First-principles data

Q: What does r2SCAN+U give for Li4MnNb2WO12 in No. 1?
A: The maximum sphere-projected spin moment is 2.60 Bohr magnetons.

Task: estimate the r2SCAN+rVV10 result for KLiTcCl6 in No. 163.
Answer: maximum sphere-projected spin moment 2.07 Bohr magnetons

Task: estimate the r²SCAN result for Ti6InBi in Amm2.
Answer: maximum sphere-projected spin moment 1.04 Bohr magnetons

Q: What does r2SCAN+U+rVV10 give for In2CrTiF8 in No. 2?
A: The maximum sphere-projected spin moment is 2.41 Bohr magnetons.

Task: estimate the r²SCAN result for Mn3InSb5 in No. 191.
Answer: maximum sphere-projected spin moment 3.18 Bohr magnetons

Q: What does r²SCAN give for Y8Al in No. 139?
A: The maximum sphere-projected spin moment is 0.32 Bohr magnetons and the energy of the lowest competing magnetic order relative to the lowest altermagnetic order is -15 meV per magnetic atom.

Q: What does r2SCAN+U give for Mn3WO6 in No. 148?
A: The maximum sphere-projected spin moment is 4.14 Bohr magnetons.
Experimentally, Mn3WO6 (Ni3TeO6-type, R3) has an ordered moment of 4.2 μB (for Mn, 5 K, neutron powder diffraction).

Task: estimate the r²SCAN result for Zr3FeB7 in No. 63.
Answer: maximum sphere-projected spin moment 1.40 Bohr magnetons

Task: estimate the r2SCAN+U+rVV10 result for Mn2BrCl3 in No. 12.
Answer: maximum sphere-projected spin moment 4.49 Bohr magnetons

Task: estimate the r2SCAN+U result for NiV2O4(SeO3)2 in P-1.
Answer: maximum sphere-projected spin moment 1.70 Bohr magnetons

Q: What does r²SCAN give for YCr2Si2 in No. 139?
A: The maximum sphere-projected spin moment is 2.89 Bohr magnetons.

Task: estimate the r²SCAN result for Ti2Cr3Mn in No. 166.
Answer: maximum sphere-projected spin moment 1.48 Bohr magnetons

Task: estimate the r2SCAN+U result for RbYbCoO3 in No. 63.
Answer: maximum sphere-projected spin moment 2.38 Bohr magnetons and energy of the lowest competing magnetic order relative to the lowest altermagnetic order -4.0 meV per magnetic atom

Q: What does r2SCAN+U give for Sn2MoO6 in No. 150?
A: The maximum sphere-projected spin moment is 1.13 Bohr magnetons.

Q: What does r²SCAN give for Sc3Ti4 in P63/m?
A: The maximum sphere-projected spin moment is 0.71 Bohr magnetons.

Task: estimate the r²SCAN result for V5Rh6Zn in Immm.
Answer: maximum sphere-projected spin moment 0.90 Bohr magnetons